Simulation summary

Compound	Space group	System	experiment	Method	Remark	Result
In$_{4}$AlP$_{5}$	Imm2	-	-	hybrid DFT (HSE06)	-	electron effective mass m* 0.11 m0
zincblende ZnO	-	-	a = 4.463 Å (zinc blende); ZnO (P63mc): density = 5.66 g/cm³ (300 K)	DFT (r2SCAN)	-	mass density 5.728 g/cm^3; mean distance to the closest neighbouring atom 1.971 Å; a-axis lattice constant 4.553 Å; mean bond length between the Zn site and its 4 nearest neighbours 1.971 Å
InAl$_{3}$AsSb$_{3}$	P3m1	-	-	hybrid DFT (HSE06)	without LO-TO splitting	highest optical phonon frequency at Γ 354 1/cm
Ag$_{2}$InAuSn$_{2}$	P$\bar{4}$m2	-	-	SevenNet-l3i5 (machine-learned potential)	doubtful: it relaxed to a cell whose proportions differ from the given one's by over 8%	lowest optical-branch frequency at the BZ center (negative for an imaginary mode) -32.68 1/cm
K$_{3}$Ta$_{2}$BiO$_{9}$	P$\bar{3}$m1	-	-	WC	-	elastic stiffness constant C$_{33}$ 277.0 GPa; elastic stiffness constant C$_{44}$ 136.1 GPa; polycrystalline Poisson's ratio ν (Hill average) 0.225; aggregate compressional wave velocity V$_{P}$ 6.716 km/s; isotropic aggregate V$_{S}$ 4.001 km/s; Θ$_{D}$ (elastic) 555.4 K
Al$_{3}$GaSnAs$_{2}$Se	Cm	-	-	DFT (r2SCAN)	-	electron effective mass m* 0.14 m0
Ba$_{2}$Au	C2/m	-	-	HSEsol+SOC	-	computed energy gap 0.00 eV
Al3P2Sb	I-4m2	+2% uniaxial strain along [001], other dimensions held	-	SCAN0	-	computed smallest valence-to-conduction band gap at the same k-point 2.732 eV
Ti3PtN	Pmmm	-	-	MACE-MPA-0 (machine-learned potential)	-	enthalpy of formation -1.14 eV per atom
In$_{5}$PSb$_{4}$	R3m	-	-	hybrid DFT (HSE06)	-	enthalpy of formation -0.21 eV per atom
Co$_{5}$Al$_{4}$Pb	P4/mmm	-	-	DFT (r2SCAN)	-	density of electronic states g(E) within roughly 0.2 eV on either side of the Fermi level 0.483 states/eV per atom
Ta$_{2}$V$_{4}$CN$_{2}$	C2	-	-	HSE12s	-	density of electronic states g(E) within roughly 0.2 eV on either side of the Fermi level 0.326 states/eV per atom
Hf$_{2}$SiGeO$_{8}$	I$\bar{4}$m2	-	-	DFT (LDA)	without LO-TO splitting	highest optical phonon frequency at Γ 997 1/cm
BiF$_{3}$	Cmcm	-	BiF3 (cubic, Fm-3m): refractive index = 1.74 (at 589 nm)	EV93	-	orientationally averaged electronic relative permittivity ε$_{r}$,∞ 3.421; n$_{avg}$ (long-wavelength limit, mean over directions) 1.850
VPdGa$_{2}$	P4/mmm	-	-	DFT-PBEsol	-	lowest optical-branch frequency at the BZ center (negative for an imaginary mode) 98.24 1/cm
Si$_{2}$CGe	Fmm2	-2.4% [001] uniaxial strain, lateral dimensions fixed	-	hybrid DFT (HSE06)	-	E(ε) − E(0) 6.631 meV atom⁻¹; stress along the uniaxial loading direction (positive for tension) -5.468 GPa
Ba2ZnAgN	P4/mmm	-	-	WC	-	mean atomic volume 25.0 Å^3/atom
GaAl3N2Sb2	P3m1	-	-	r2SCAN+D3(BJ)	doubtful: it includes the strain energy of another functional's geometry	enthalpy of formation -0.31 eV per atom
CdNbNi$_{2}$	P4/mmm	-	-	hybrid DFT (HSE06)	-	mean atomic volume 14.4 Å^3/atom
TiZr$_{2}$Ag	Cmmm	-	-	hybrid DFT (HSE06)	-	computed energy gap 0.00 eV
NaTlS	P3m1	-	-	QSGW	-	computed energy gap 2.92 eV
Rb$_{3}$KSe$_{2}$	P$\bar{4}$m2	-	-	WC	-	enthalpy of formation -1.23 eV per atom
AlIn$_{2}$As$_{3}$	P6$_{3}$22	-	-	HISS	-	computed energy gap 0.00 eV
SrIn2O4	Pnma	-3% biaxial strain in the (010) plane	SrIn2O4 (Pnma): a = 9.809, b = 3.265, c = 11.449 Å (diffraction, on the paper's own axes)	DFT (r2SCAN)	-	a-axis lattice constant 9.554 Å; b-axis lattice constant 3.348 Å; cell parameter along the c axis 11.19 Å; mass density 7.073 g/cm^3; mean distance to the closest neighbouring atom 2.185 Å; minimum distance from In to its nearest neighbors 2.098 Å
VPd$_{7}$	I4/mmm	-	-	MEAM (force field)	-	Hill shear modulus 57.09 GPa; aggregate Young's modulus Y (VRH) 156.9 GPa; elastic stiffness constant C$_{11}$ 251.8 GPa; elastic stiffness constant C$_{12}$ 184.4 GPa; elastic stiffness constant C$_{13}$ 186.4 GPa; elastic stiffness constant C$_{33}$ 258.3 GPa
defect chalcopyrite MnGa$_{2}$Se$_{4}$	-	ε$_{biax}$ = -3.6% in the (001) plane	unstrained MnGa2Se4 (I-4): ordered moment = 4.8 μB (for Mn, neutron powder diffraction at 4.2 and 3 K)	PBEsol+SOC	-	maximum atom-resolved spin moment 4.212 μ_B; magnitude of the largest atomic orbital magnetic moment 0.014 μ_B
HfTiNi3W	R3m	-	-	SCAN	doubtful: it includes the strain energy of another functional's geometry	enthalpy of formation -0.24 eV per atom
Pt$_{2}$ZnCu$_{5}$	I4/mmm	-	-	DFT (r2SCAN)	-	enthalpy of formation -0.25 eV per atom
Zr$_{6}$GaAl	P$\bar{6}$m2	-	-	vdW-DF-cx	-	mean atomic volume 20.3 Å^3/atom
Y$_{2}$Ru$_{2}$Zn	Immm	+3.6% shear deformation between [010] and [100]	-	PET-MAD-S 1.6 (machine-learned potential)	-	lowest optical-branch frequency at the BZ center (negative for an imaginary mode) 85.79 1/cm
Ni$_{2}$CuSn	I4/mmm	ε$_{biax}$ = +2% in the (001) plane	unstrained Ni2CuSn (Fm-3m): volume = 13.05 Å³/atom (diffraction)	hybrid DFT (HSE06)	doubtful: it relaxed to a cell whose proportions differ from the given one's by over 8%	mean atomic volume 13.0 Å^3/atom
Sc$_{2}$Te$_{2}$O$_{6}$ClF	Pm	-	-	HSEsol	-	computed smallest valence-to-conduction band gap at the same k-point 4.729 eV